Calculated properties

formula & space group & case & functional & remark & result & measured \\
\hline
ordered GaTe0.5Se0.5 & P-6m2, no. 187 & -1.6% uniaxial strain along [1-100] & HSE06@PBE & - & computed smallest direct gap 0.888 eV & GaTe0.5Se0.5 (alloy, monoclinic, C2/m): band gap = 1.8 eV (nanostructure, photoluminescence) \\
CrMnLaGe2 & I-4m2, no. 119 & - & PET-OMat-S (machine-learned potential) & not the ground state; without LO-TO splitting & highest zone-center phonon 267 cm-1 & - \\
W2S3Se & Cm & - & PBE+D3(BJ) & - & computed band gap 0.87 eV & - \\
SnHfO4 & P2/c, no. 13 & - & HSE06@PBE & - & computed smallest direct gap 5.216 eV & - \\
V2TaHfSi4 & Pmmm, no. 47 & - & PBEsol & - & formation energy -0.35 eV/atom & - \\
GeGa4Te7 & P-3m1, no. 164 & - & rev-vdW-DF2 & - & formation energy -0.16 eV/atom & - \\
ordered In0.5Ga0.25Al0.25N & Pc, no. 7 & -0.8% biaxial strain in the (001) plane & PET-OMat-S+D3(BJ) (machine-learned potential) & - & volume 13.0 Å³/atom & - \\
AlCoBi2O6 & P4/mmm, no. 123 & - & PBE & - & formation energy -1.46 eV/atom & - \\
wurtzite LiF & - & +1% biaxial strain in the (11-20) plane & PBE0@PBE & - & computed band gap 10.61 eV & unstrained LiF (Fm-3m): optical gap = 12.61 eV (at an unstated temperature) \\
SiGe & P3m1 & at 2 GPa & PBEsol & - & volume 21.0 Å³/atom & - \\
NbSrO3 & P4/mbm, no. 127 & - & PBEsol & - & density of states within about 0.2 eV of the Fermi level 0.248 states/eV per atom & - \\
AlB3N2As2 & P3m1, no. 156 & - & SevenNet-0 (machine-learned potential) & - & formation energy -0.21 eV/atom & - \\
In3P2As & I-4m2 & - & MACE-MPA-0+D3(BJ) (machine-learned potential) & - & shear modulus (Hill average) 25.84 GPa; Young's modulus (Hill average) 68.83 GPa; elastic constant C11 109.8 GPa; elastic constant C12 36.59 GPa; elastic constant C13 57.63 GPa; elastic constant C33 90.06 GPa & - \\
In4BAsSb4 & R-3m & - & PET-OMAD-S (machine-learned potential) & - & elastic constant C11 67.48 GPa; elastic constant C12 56.09 GPa; elastic constant C13 50.73 GPa; elastic constant C33 72.89 GPa; elastic constant C44 31.95 GPa & - \\
Al3PAsSb & Imm2, no. 44 & - & r2SCAN & - & volume 24.1 Å³/atom & - \\
MnFeO3 & R3c & - & WC & not the ground state & magnetic moment 0.88 μB/atom & - \\
ScLaO3 & P3m1, no. 156 & - & PBEsol & - & volume 13.6 Å³/atom & ScLaO3 (Pnma): volume = 13.31 Å³/atom (diffraction) \\
AgAuTe4 & P2/c, no. 13 & +0.75% uniaxial strain along [010] & r2SCAN & - & lowest optical phonon at the zone centre (negative if imaginary) 42.19 cm⁻¹ & - \\
ordered In0.5Ga0.5P & R3m, no. 160 & +2% biaxial strain in the (0001) plane & PBE & - & lattice constant a 4.134 Å; lattice constant c 39.51 Å; density 4.201 g/cm³; mean distance to the nearest neighbour 2.462 Å; shortest distance from In to its first shell of neighbours 2.551 Å; longest distance from In to its first shell of neighbours 2.580 Å & - \\
ordered Ge0.625Si0.375 & R3m, no. 160 & +0.75% uniaxial strain along [0001] & LAK & - & volume 22.8 Å³/atom & - \\
AlGa2N3 & P3m1, no. 156 & - & PET-MAD-S 1.6 (machine-learned potential) & - & shear modulus (Hill average) 117.4 GPa; Young's modulus (Hill average) 293.3 GPa; elastic constant C11 388.3 GPa; elastic constant C12 115.3 GPa; elastic constant C13 80.68 GPa; elastic constant C33 423.4 GPa & - \\
Ti2N2O & Cmc21, no. 36 & - & SevenNet-0 (machine-learned potential) & - & shear modulus (Hill average) 24.06 GPa; Young's modulus (Hill average) 60.86 GPa; Poisson's ratio (Hill average) 0.265; longitudinal speed of sound in a polycrystal 5.170 km/s; transverse speed of sound in a polycrystal 2.923 km/s; elastic Debye temperature 380.3 K & - \\
CuPt-ordered In0.5Al0.5P & R3m, no. 160 & - & PBEsol+D3(BJ) & - & volume 22.2 Å³/atom & - \\
Pd2GeSi & P4/mmm & - & PBE & - & formation energy -0.24 eV/atom & - \\
Sn2Cu2AuNi3 & Pm, no. 6 & -1.2% biaxial strain in the (001) plane & PBEsol & - & lattice constant a 5.280 Å; lattice constant b 4.262 Å; lattice constant c 5.390 Å; density 11.13 g/cm³; mean distance to the nearest neighbour 2.552 Å; shortest distance from Cu to its first shell of neighbours 2.489 Å & - \\
PtNi & R-3m, no. 166 & - & PBEsol & - & magnetic moment 0.49 μB/atom & PtNi (disordered, Fm-3m): saturation moment per atom = 0.25 μB (disordered, vibrating sample magnetometer) \\
SbNbF8 & Cmmm & - & PBE0@PBE & - & computed smallest direct gap 4.581 eV & - \\
HfTaC2 & P63mc, no. 186 & - & r2SCAN & doubtful: it includes the strain energy of another functional's geometry & formation energy -0.46 eV/atom & - \\
V2Mn2CaO7 & Cmc21, no. 36 & - & PBE+U & - & largest spin moment on one atom 4.570 μB & - \\
Mg3SSe2 & P3m1 & -1.5% uniaxial strain along [11-20], other dimensions held & r2SCAN & - & computed band gap 3.26 eV & - \\
AgCuAl & C2/m & +3% biaxial strain in the (001) plane & PBEsol & doubtful & energy relative to the unstrained cell 1.726 meV/atom & - \\
Al2ScN3 & P3m1, no. 156 & -1% biaxial strain in the (0001) plane & PET-OMat-S (machine-learned potential) & - & energy relative to the unstrained cell 2.762 meV/atom; mean in-plane stress, positive in tension -3.788 GPa & - \\